Computed values

When Mg2HgSn (Fm-3m) is calculated with DFT (LDA) (remark: without LO-TO splitting), the highest zone-center phonon frequency is 173 cm-1.

We ran DFT-PBEsol on H₄NF (No. 215) ([110], [001] shear strain component = +3%) (remark: without LO-TO splitting) and found that its highest zone-center phonon frequency is 3038 cm-1. In the lab, unstrained H4NF (P63mc) shows a highest zone-centre phonon of 2876 cm⁻¹ (powder, Raman spectroscopy).

When SrPt₂Zn₃ (No. 191) is calculated with PET-MAD-S 1.6 (machine-learned potential) (remark: without LO-TO splitting), the highest zone-center phonon frequency is 227 cm-1.

When HgGa₂S₂Se₂ (No. 5) ([100], [010] shear strain component = +3%) is calculated with DFT-PBEsol (remark: without LO-TO splitting), the highest zone-center phonon frequency is 341 cm-1.

We ran DFT-r2SCAN on wurtzite InSb (P63mc) (-4.5% biaxial strain in the (0001) plane) (remark: without LO-TO splitting) and found that its highest zone-center phonon frequency is 191 cm-1. As measured, unstrained InSb (zinc blende, F-43m) has a highest zone-centre phonon of 180 cm⁻¹ (Raman spectroscopy).

When Hf₃LiAl₂ (No. 123) is calculated with DFT-HSE06 (remark: without LO-TO splitting), the highest zone-center phonon frequency is 375 cm-1.

We ran DFT-PBEsol on Ag₂ZnSnSe₃S (No. 8) (remark: without LO-TO splitting) and found that its highest zone-center phonon frequency is 303 cm-1.

We ran DFT-HSE06 on Cd₃SeC₃ (No. 187) (remark: without LO-TO splitting) and found that its highest zone-center phonon frequency is 1483 cm-1.

When Li₂HgSiSe₂Te₂ (No. 42) ([010], [100] shear strain component = +1.2%) is calculated with PET-MAD-S 1.6 (machine-learned potential) (remark: without LO-TO splitting), the highest zone-center phonon frequency is 399 cm-1.

When Cd3HgSe3Te (P3m1) is calculated with DFT-PBEsol (remark: without LO-TO splitting), the highest zone-center phonon frequency is 186 cm-1.

We ran DFT-PBEsol on Zn5S3Te2 (C2) (-3% uniaxial strain along [010]) (remark: without LO-TO splitting) and found that its highest zone-center phonon frequency is 315 cm-1.

We ran DFT-PBEsol on Sr₂HfSe₄ (No. 139) (remark: without LO-TO splitting) and found that its highest zone-center phonon frequency is 260 cm-1.

When ordered In₀.₇₅Al₀.₂₅P₀.₇₅As₀.₂₅ (No. 38) (+1.2% (010) biaxial strain) is calculated with r²SCAN+D3(BJ)-ATM (remark: without LO-TO splitting), the highest zone-center phonon frequency is 400 cm-1.

We ran DFT-PBEsol on MnRh2Si (Fm-3m) (remark: without LO-TO splitting) and found that its highest zone-center phonon frequency is 269 cm-1.

We ran DFT-HSE06 on open-framework Si (Si24) (Cmcm) (+1.6% uniaxial strain along [010]) (remark: without LO-TO splitting) and found that its highest zone-center phonon frequency is 533 cm-1. When unstrained Si (diamond cubic, Fd-3m) is measured, the highest zone-centre phonon is 520 cm⁻¹ (single crystal, micro-Raman).

We ran r²SCAN+D3(BJ) on Ge₃S₄Se₂ (No. 156) (remark: without LO-TO splitting) and found that its highest zone-center phonon frequency is 398 cm-1.